First-principles data

crystal	symmetry	theory	result	measured
Ge5S2Se2Te	R3m	PET-OMat-S (machine-learned potential)	volume 23.6 Å³ per atom	-
CaSiN2	I-42d, #122	LAK	calculated band gap 4.65 eV	CaSiN2 (Pbca): optical gap 4.5 eV (at an unstated temperature, by diffuse reflectance)